Compound  Space group  System  Method  Remark  Mean atomic volume [A^3/atom]  lab value
SnGe₂SSe₅  Cm, no. 8  +2.4% biaxial strain in the (001) plane  PET-OMat-S+D3(BJ) (machine-learned potential)  doubtful: it relaxed to a cell whose proportions differ from the given one's by over 8%  23.0  -
Ta₂PdS₆  C2/m, no. 12  +3% biaxial strain in the (100) plane  r2SCAN+D3(BJ)  -  20.2  unstrained Ta2PdS6 (C2/m): volume 19.25 Å³/atom (diffraction)